Computed values

formula	symmetry	system	lab value	theory	result
AlWO4	C2/m	-	volume = 9.78 Å³/atom (diffraction)	r2SCAN+U	volume 9.9 Å³ per atom
BaRh12Si6	R-3m	-	-	r2SCAN	volume 15.4 Å³ per atom
Ta$_{2}$Al$_{4}$C$_{5}$	R$\bar{3}$m	-	-	r2SCAN	theoretical density 7.15 g cm⁻³; energy above the convex hull of competing phases 43 meV per atom; E$_{coh}$ 6.55 eV per atom; DOS at E$_{F}$ 0.13 per eV per atom
YCu$_{2}$Te$_{3}$	C2/m	(1 0 $\bar{1}$) slab	-	r2SCAN+rVV10	work function Φ 5.02 eV